With GGA-PBEsol, we obtain for AgTlSe2 (R-3m) (biaxially strained by +1.2% in the (11-20) plane) (remark: without LO-TO splitting) a highest zone-center phonon frequency of 139 cm-1.
With HSE06 hybrid DFT, we obtain for Nb5Fe (Cmmm) a lowest optical phonon at the zone centre (negative if imaginary) of 155.2 cm⁻¹.
Calculations on Mg2ScSn (P4/mmm) with DFT-LDA yield a calculated band gap of 0.0 eV.
With HSE06 hybrid DFT, we obtain for BaB2HfO6 (R-3) (uniaxial strain ∥ [11-20]: +2%, transverse dimensions constant) (remark: without LO-TO splitting) a highest zone-center phonon frequency of 1266 cm-1.
With GGA-PBEsol, we obtain for NaIF (I4/mmm) a lowest optical phonon at the zone centre (negative if imaginary) of -102.6 cm⁻¹.
With GGA-PBEsol, we obtain for Ca2Rh3Ni (R-3m) a formation energy of -0.4 eV/atom.
Calculations on PdNi5 (Cmmm) with HSEsol (remark: doubtful: the cell isn't fully relaxed) yield a density of states within about 0.2 eV of the Fermi level of 0.307 states/eV per atom, a spin polarisation near the Fermi level of -23.78 % and a largest spin moment on one atom of 1.012 μB.
Experiment gives NiSi (Pnma) a volume of 12.15 Å³/atom (diffraction). Calculations on MnP-type nickel monosilicide (Pnma) with AM05 yield a volume of 12 Å³/atom.
With DFT-LDA, we obtain for Heusler FeCo2Ga (biaxially strained by +0.8% in the (001) plane) a density of states within about 0.2 eV of the Fermi level of 0.351 states/eV per atom, a mean Fermi velocity of 5.224 10⁵ m/s, a spin polarisation near the Fermi level of 22.93 % and a largest spin moment on one atom of 2.845 μB.
Calculations on SrMgSi3 (I-4m2) with GGA-PBEsol (remark: without LO-TO splitting) yield a highest zone-center phonon frequency of 345 cm-1.
Calculations on LaTiPt2Ge2 (P-3m1) (in the LaScPt2Ge2 lattice) with HSE06 hybrid DFT yield a calculated band gap of 0.0 eV.
Calculations on Bi4O7 (P-1) with r²SCAN+D3(BJ)-ATM yield a formation energy of -1.2 eV/atom.
With GGA-PBEsol, we obtain for Mg5PdAl (P4/mmm) a phonon-limited resistivity at 300 K of 7 μΩ cm.
With GGA-PBEsol, we obtain for Mo3Al2 (P4/mbm) (remark: doubtful: the cell is unstable against strain in DFT) an elastic constant C11 of 204.3 GPa, an elastic constant C12 of 269.8 GPa, an elastic constant C13 of 143.7 GPa, an elastic constant C33 of 301.3 GPa and an elastic constant C44 of 130.7 GPa.
With TASK, we obtain for Cd3ZnS3Se (Pm) a mean electron effective mass of 0.20 m_e.
With DFT-LDA, we obtain for POF (P21) a volume of 13 Å³/atom.
With vdW-DF3-opt2, we obtain for RuO4 (ruthenium tetroxide) (I-42m) (at a pressure of 3 GPa) a volume of 13 Å³/atom.
Calculations on Zr2IrNi3 (R-3m) with HSE06 hybrid DFT yield a bulk modulus of 200 GPa.
With GGA-PBEsol, we obtain for CdMg2SeTe2 (I-4m2) a lowest optical phonon at the zone centre (negative if imaginary) of 36.61 cm⁻¹.
With HSE06 hybrid DFT, we obtain for Zr2SnN (P63/mmc) a volume of 17 Å³/atom.
Calculations on Sc4ZrTiIn6 (I4/mmm) with PBEsol+DMFT yield a largest lasting moment of a d shell in the paramagnet of 0.502 μB, a largest instantaneous moment of a d shell of 1.695 μB and a mass enhancement of the quasiparticles of 1.082.
Calculations on MgLaNi2Zn2 (P-3m1) with HSE06 hybrid DFT yield a formation energy of -0.3 eV/atom.
With PET-OMAD-S (machine-learned potential), we obtain for Pb2BO3Br (P321) (remark: without LO-TO splitting) a highest zone-center phonon frequency of 1177 cm-1.
Calculations on Cd4S3Te (R3m) with Stillinger-Weber (force field) yield a volume of 27 Å³/atom.